HSE06+D3(BJ) gives a sheet of InGaSe2 (+1.6% uniaxial strain in its plane, at right angles to a shortest lattice vector) a calculated smallest direct gap of 2.185 eV.

HSE06@PBE predicts that Sn2SSe3 (space group P3m1) (-1.5% biaxial strain in the (0001) plane) has a calculated smallest direct gap of 1.519 eV.

PBE0@PBE predicts that orthorhombic cesium lead chloride (space group Pnma) has a calculated smallest direct gap of 5.235 eV.

PBE0@PBE gives KLiTa2O6 (space group R3) a calculated smallest direct gap of 5.348 eV.

DFT-PBEsol predicts that a 2D slab of Sn2ZrPtS4Se4 (+1.5% uniaxial strain in its plane, at right angles to a shortest lattice vector) has a calculated smallest direct gap of 0.566 eV.

r²SCANh gives β-quartz GeO2 (space group P6222) a calculated smallest direct gap of 5.031 eV. In experiments on GeO2 (rutile, P42/mnm), the band gap is 4.68 eV.

WC gives β-Si3N4 (space group P63/m) a calculated smallest direct gap of 4.248 eV. Experiment gives Si3N4 (Fd-3m) a band gap of 5.05 eV.

HSE06@PBE predicts that CuAu-ordered Ga2PAs has a calculated smallest direct gap of 1.927 eV. In experiments on GaP0.5As0.5 (alloy, F-43m), the smallest direct gap is 2.04 eV (polycrystal, 1e+17 carriers per cm³, 300 K, electroreflectance).

DFT-PBEsol gives Cd3SeTe2 (space group P3m1) a calculated smallest direct gap of 0.292 eV.

DFT-r2SCAN gives In2PBr (space group P-6m2) a calculated smallest direct gap of 0.908 eV.

HSE06@PBE gives Zr3GeO8 (space group I-42m) (+1.6% biaxial strain in the (001) plane, other dimensions held) a calculated smallest direct gap of 5.948 eV.

HSEsol gives InGaP2 (space group P-4m2) a calculated smallest direct gap of 1.767 eV. When Ga0.5In0.5P (alloy, F-43m) is measured, the band gap is 1.9 eV (298 K, direct, random alloy (disordered Ga/In)).

HSE06@PBE predicts that HfOS (space group P213) has a calculated smallest direct gap of 4.864 eV.

DFT-PBE predicts that MgCdGe2O6 (space group R3) (on the lattice of MgCdSn2O6) has a calculated smallest direct gap of 1.271 eV.

HSE06@PBE gives zinc metastannate (space group C2/m) (+2.25% shear strain between [100] and [010]) a calculated smallest direct gap of 2.363 eV. Experimentally, unstrained ZnSnO3 (R-3) has an optical gap of 3.7 eV (at an unstated temperature, by optical absorption).

HSE06@PBE predicts that Rb3GaO3 (space group C2/m) has a calculated smallest direct gap of 4.257 eV.

r²SCAN+rVV10 gives hexagonal boron nitride a calculated smallest direct gap of 4.133 eV. Experimentally, BN (hexagonal (h-BN), P63/mmc) has a smallest direct gap of 6.45 eV (film, doped, 300 K, photocurrent excitation spectroscopy).

GW (G0W0@PBE) gives NaAgCl2 (space group P4/mmm) a calculated smallest direct gap of 5.297 eV.

rev-vdW-DF2 predicts that a 2D slab of GeSb2S4 (-0.5% biaxial strain in its plane) has a calculated smallest direct gap of 0.437 eV.

HSE06@PBE predicts that a 2D slab of tin monosulfide (on the lattice of PbS) has a calculated smallest direct gap of 1.821 eV.

BLYP predicts that NaYAsBr (space group R3m) has a calculated smallest direct gap of 2.373 eV.

GW (G0W0@PBE) predicts that arsenic pentafluoride (space group I4/m) (+0.5% biaxial strain in the (001) plane) has a calculated smallest direct gap of 7.888 eV.

vdW-DF2 gives GeSiO4 (space group Cmmm) (+0.8% biaxial strain in the (001) plane) a calculated smallest direct gap of 1.504 eV.

DFT-PBEsol predicts that BaTiO3 (space group Amm2) (-0.8% biaxial strain in the (001) plane) has a calculated smallest direct gap of 2.423 eV. As measured, unstrained BaTiO3 (P4mm) has a smallest direct gap of 3.05 eV (298 K, optical absorption).

HSE06@PBE predicts that Zn2SSe (space group P-4m2) (-0.5% uniaxial strain along [100]) has a calculated smallest direct gap of 2.724 eV.

HSE06@PBE predicts that Na3BS3 (space group C2/c) has a calculated smallest direct gap of 3.792 eV.

r²SCAN+rVV10 predicts that WSeTe (space group P6_3mc) has a calculated smallest direct gap of 1.398 eV.

RPBE predicts that cristobalite-type BPO4 (space group I-4) (-1.5% uniaxial strain along [110], other dimensions held) has a calculated smallest direct gap of 7.695 eV.

DFT-PBEsol predicts that Ga2O3 (space group R3m) has a calculated smallest direct gap of 1.929 eV. In the lab, Ga2O3 (β, C2/m) shows a smallest direct gap of 4.9 eV (ARPES).

GLLB-SC predicts that SnSi3 (space group Cmcm) has a calculated smallest direct gap of 0.716 eV.

PW91 gives lanthanum yttrium oxide (space group P-3m1) (+0.5% biaxial strain in the (10-10) plane) a calculated smallest direct gap of 3.982 eV.

DFT (LDA) predicts that wurtzite-derived orthorhombic zinc tin nitride (space group Pna2_1) has a calculated smallest direct gap of 0.260 eV.